- Cs3SnPTe2 (space group P21/c): hybrid DFT (HSE06) calculated least direct gap 2.27 eV, calculated band gap with spin-orbit coupling 2.15 eV
- K6NaGeO3(PO4)S (space group P21): hybrid DFT (HSE06) calculated least direct gap 4.10 eV, density 2.40 g/cm³, energy above competing phases 64 meV/atom
- Al3BC (space group Pnma): HSEsol calculated least direct gap 1.28 eV, density 2.89 g/cm³, energy above competing phases -63 meV/atom
- AgBe2BTe4 (space group I-42m): hybrid DFT (HSE06) calculated least direct gap 2.61 eV
- Mg3HgTe4 (space group P-4m2): hybrid DFT (HSE06) calculated least direct gap 2.08 eV
- GaGeSe (space group R-3m): hybrid DFT (HSE06) calculated least direct gap 1.06 eV, calculated band gap with spin-orbit coupling 0.95 eV
- Li2Sn2S3 (space group R-3m): hybrid DFT (HSE06) calculated least direct gap 0.94 eV
- MnAlGe (space group I4mm), no spin: DFT (r2SCAN) calculated least direct gap 0.90 eV
- Cu2SnSiS4 (space group P31): hybrid DFT (HSE06) calculated least direct gap 2.49 eV, calculated band gap with spin-orbit coupling 2.33 eV, density 4.10 g/cm³, energy above competing phases 18 meV/atom
- LiMoO2 (space group P-1): hybrid DFT (HSE06) calculated least direct gap 1.90 eV, density 6.17 g/cm³, energy above competing phases -20 meV/atom
- LiVO2 (space group Cmc21): r2SCAN+U calculated least direct gap 1.41 eV
- CuHgZnGaTe4 (space group I-4): hybrid DFT (HSE06) calculated least direct gap 0.97 eV
- thionyl fluoride (space group P21): HSE06+D3 calculated least direct gap 7.36 eV, density 2.11 g/cm³
- BaLaNb2O3N3 (space group Pc): hybrid DFT (HSE06) calculated least direct gap 2.37 eV, calculated band gap with spin-orbit coupling 2.36 eV, density 6.66 g/cm³, energy above competing phases 10 meV/atom
- wurtzite-derived Mg2SbN3 (space group Cmc21): hybrid DFT (HSE06) calculated least direct gap 2.70 eV
- BiSb3Te6 (space group R-3m): hybrid DFT (HSE06) calculated least direct gap 0.52 eV [experimental value: BiSb3Te6 (alloy, R-3m): band gap 0.17 eV (FTIR absorption edge)]
- LiSiB6 (space group Cmce): hybrid DFT (HSE06) calculated least direct gap 2.89 eV
- YZr2Pt2AuSb4 (space group I-42d): hybrid DFT (HSE06) calculated least direct gap 0.87 eV, calculated band gap with spin-orbit coupling 0.67 eV
- AgPa3N4S2 (space group I-4m2): hybrid DFT (HSE06) calculated least direct gap 1.91 eV, calculated band gap with spin-orbit coupling 1.70 eV, density 9.25 g/cm³, energy above competing phases -20 meV/atom
- RbLuZnF6 (space group Pnma): PBE0 calculated least direct gap 8.08 eV, density 5.02 g/cm³, energy above competing phases 8 meV/atom
- Bi2Ti3O9 (space group P21): r2SCANh calculated least direct gap 3.30 eV, calculated band gap with spin-orbit coupling 3.23 eV, density 6.86 g/cm³, energy above competing phases 42 meV/atom
- zinc-blende ZnO: hybrid DFT (HSE06) calculated least direct gap 2.41 eV [experimental value: band gap 3.27 eV (zinc blende)]
- trigonal GST-147: hybrid DFT (HSE06) calculated least direct gap 0.54 eV
- germanium dibromide (space group P21/m): r2SCAN+rVV10 calculated least direct gap 1.22 eV